Calculated properties

Within HSE12s, ZrUS2Se2 (Pmn21) is found to have a largest local magnetic moment (spin contribution) of 1.853 μB.
Within SOGGA, europium thiosilicate (P2$_{1}$/m) is found to have a largest local magnetic moment (spin contribution) of 6.639 μB.
Within r2SCAN+D3(BJ), Mg-site W ($\mathrm{W_{Mg}}$) in orthorhombic magnesium germanium nitride (Pna2$_{1}$) (on 1 of 8 sublattice sites) (remark: doubtful: differences from other cells or methods may come from unequal k-meshes, smearings or other settings) is found to have a largest local magnetic moment (spin contribution) of 0.887 μB.
Within r2SCAN+D3(BJ), a (100) slab of Cs$_{2}$MoOBr$_{5}$ (I4mm) (7.5 Å thick) is found to have a largest local magnetic moment (spin contribution) of 0.459 μB.
Experimentally, Mn2O3 (Pbca) has an ordered moment of 3.1 μB (for Mn, 2 K, neutron powder diffraction). Within optB86b-vdW+U, Mn2O3 (Ia-3) is found to have a largest local magnetic moment (spin contribution) of 4.038 μB.
A (100) slab of EuHfS$_{3}$ (Pnma) (14.1 Å thick) was studied in DFT-r2SCAN, where its largest local magnetic moment (spin contribution) equals 6.855 μB.
Within DFT-r2SCAN, a (110) slab of SrV$_{3}$O$_{8}$ (C2/m) (4.7 Å thick) is found to have a largest local magnetic moment (spin contribution) of 0.822 μB.
Within TASK, Ga-site Sn ($\mathrm{Sn_{Ga}}$) (site 2 of 8) in Ga$_{8}$Se$_{5}$S$_{3}$ (P3m1) (on 1 of 24 sublattice sites) is found to have a largest local magnetic moment (spin contribution) of 0.206 μB.
MnZn3Te4 (P-42m) was studied in DFT-r2SCAN, where its largest local magnetic moment (spin contribution) equals 4.477 μB.
nickel metavanadate (C2/c) was studied in r2SCAN+rVV10, where its largest local magnetic moment (spin contribution) equals 1.681 μB.
A (100) slab of trirutile-type nickel antimonate (9.3 Å thick) was studied in HISS, where its largest local magnetic moment (spin contribution) equals 1.781 μB.
Within SCAN+rVV10, Ag$_{2}$Cr$_{2}$SiS$_{6}$ (C2/m) (remark: not the ground state) is found to have a largest local magnetic moment (spin contribution) of 2.935 μB.